DFT results

Within HSE06, Ru4ZrMg2Ge (P4/mmm, no. 123) is found to have a density of states within about 0.2 eV of the Fermi level of 0.611 states/eV per atom, a shear modulus (Hill average) of 85.39 GPa, a Young's modulus (Hill average) of 221.5 GPa, an elastic constant C11 of 290.3 GPa, an elastic constant C12 of 122.5 GPa and an elastic constant C13 of 129.3 GPa.
Within r²SCAN, ordered Mg0.4Hg0.4Zn0.2Te (I-4m2, no. 119) (biaxially strained by +1% in the (001) plane) is found to have a hole mass (harmonic mean over directions) of 0.248 m_e, an energy relative to the unstrained cell of 0.825 meV/atom and a mean in-plane stress, positive in tension of 0.417 GPa.
Within r²SCAN, ordered Zr2PtZn0.75Hg0.25 (Immm, no. 71) is found to have a density of states within about 0.4 eV of the Fermi level of 0.881 states/eV per atom.
Mg4Pt2Ag (R-3m) (-2.4% biaxial strain in the (0001) plane) was studied in HSE06, where its density of states within about 0.2 eV of the Fermi level equals 0.279 states/eV per atom.
Ca3Ga (P4/mmm) was studied in LDA, where its elastic constant C13 equals 21.65 GPa, its elastic constant C33 equals 37.39 GPa, its elastic constant C44 equals 21.28 GPa, its Poisson's ratio (Hill average) equals 0.236, its longitudinal speed of sound in a polycrystal equals 4.467 km/s and its transverse speed of sound in a polycrystal equals 2.624 km/s.
Pd2SnS6 (C2/m) was studied in TM (remark: doubtful: it includes the strain energy of another functional's geometry), where its formation energy equals -0.36 eV/atom.
magnesium telluride (P42/mnm, no. 136) was studied in WC, where its median energy of the optical transitions equals 4.944 eV.
bismuth-IV (biaxially strained by -1.5% in the (010) plane) was studied in PBEsol, where its volume equals 30.4 Å³/atom. Measurements on unstrained Bi (R-3m) find a volume of 35.39 Å³/atom (diffraction).
Within PBEsol, SnHf3Cd4O12 (P-1, no. 2) (-1.5% uniaxial strain parallel to [001]) is found to have an onset of strong absorption (10 per μm) of 3.681 eV, a reflectance at 589 nm of 16.78 %, a refractive index at 589 nm of 2.388, an extinction coefficient at 589 nm of 0.001, a refractive index at 193 nm of 2.380 and an extinction coefficient at 193 nm of 1.411.
Within HSE06, orthorhombic copper zinc silicon selenide (P = 0.5 GPa) is found to have a calculated smallest direct gap of 1.742 eV and a median energy of the optical transitions of 6.111 eV. In experiments on Cu2ZnSiSe4 (wurtz-stannite, Pmn21) at ambient pressure, the smallest direct gap is 2.35 eV (300 K).
TiLa2N2Se2 (I4/mmm, no. 139) was studied in PBEsol, where its shear modulus (Hill average) equals 64.38 GPa, its Young's modulus (Hill average) equals 160.6 GPa, its elastic constant C11 equals 235.1 GPa, its elastic constant C12 equals 122.7 GPa, its elastic constant C13 equals 46.39 GPa and its elastic constant C33 equals 128.5 GPa.
CuAg7 (P4/mmm, no. 123) (biaxially strained by +1% in the (110) plane) was studied in r²SCAN, where its calculated band gap equals 0.00 eV.
Within GW (G0W0 from PBEsol), PtHf2S2Se4 (Cm, no. 8) (+2% uniaxial strain parallel to [001]) is found to have a calculated smallest direct gap of 1.604 eV.
In2Ni3AgZr2 (P-4m2, no. 115) (-3% uniaxial strain parallel to [001]) was studied in r²SCAN, where its mean transverse strain equals 1.274 %.
AlYIn (P-62m, no. 189) was studied in PBEsol, where its volume equals 22.7 Å³/atom.
Sr4Au4AsPBi2 (P3m1) was studied in SevenNet-0 (machine-learned potential) (remark: doubtful), where its formation energy equals -0.79 eV/atom.